When SrZrO3 in Pnma (+2.25% biaxial strain in the (001) plane, other dimensions held) is calculated with HSE06@PBE, the calculated band gap is 5.55 eV.
When bismuth antimonide in No. 13 is calculated with DFT (PBE), the calculated band gap is 0.00 eV.
When fcc elemental gallium is calculated with r2SCAN meta-GGA, the calculated band gap is 0.00 eV. As measured, Ga (Cmce) has a band gap of 0 eV (a metal, no gap).
When Ba2ZrSnO6 in Fm-3m is calculated with r2SCAN meta-GGA, the calculated band gap is 4.77 eV. In the lab, BaZr0.5Sn0.5O3 (alloy, Pm-3m) shows a band gap of 4.2 eV (UV-vis diffuse reflectance at room temperature).
When B2 AlIr in No. 221 is calculated with DFT (PBE), the calculated band gap is 0.00 eV.
When CrNb2CN2 in No. 71 (+3.6% (001) biaxial strain) is calculated with AM05, the calculated band gap is 0.00 eV.
We ran DFT (PBEsol) on SiGe5N8 in No. 82 (+1.5% (001) biaxial strain) and found that its calculated band gap is 1.94 eV.
When boron subphosphide in No. 166 (at a pressure of 1.5 GPa) is calculated with HSE06@PBE (remark: doubtful: the k-points may have missed a band edge, or a crossing of bands), the calculated band gap is 3.50 eV. Experiment gives B6P (rhombohedral, R-3m) at ambient pressure a band gap of 3.4 eV (298 K, indirect).
We ran optB88-vdW on Al4NPAs2 in No. 160 (at a pressure of 6 GPa) and found that its calculated band gap is 0.00 eV.
When In3Al3N5P in No. 156 is calculated with r2SCAN0, the calculated band gap is 0.59 eV.
We ran BLYP on B3 zinc monoxide and found that its calculated band gap is 0.70 eV. In the lab, it shows a band gap of 3.27 eV (zinc blende).
When KLaHf2O6 in No. 225 (at a pressure of 6 GPa) is calculated with HSE06@PBE, the calculated band gap is 5.00 eV.
We ran r2SCAN meta-GGA on manganese(IV) oxide in No. 102 (-0.5% uniaxial deformation along [110]) and found that its calculated band gap is 1.15 eV. Experiment gives unstrained MnO2 (P42/mnm) a band gap of 0.26 eV (powder).
We ran HSE06 hybrid DFT on matlockite (PbFCl) in P4/nmm and found that its calculated band gap is 4.55 eV. Measurements on it find a band gap of 5.2 eV (single crystal, reflection spectroscopy).
When Cd4SeS3 in No. 215 is calculated with HSE06@PBE, the calculated band gap is 1.76 eV.
We ran rev-vdW-DF2 on rocksalt tin(II) selenide in No. 225 (+1.5% (001) biaxial strain) and found that its calculated band gap is 0.00 eV. In the lab, unstrained SnSe (orthorhombic distorted rock salt) shows a band gap of 0.9 eV (300 K, indirect).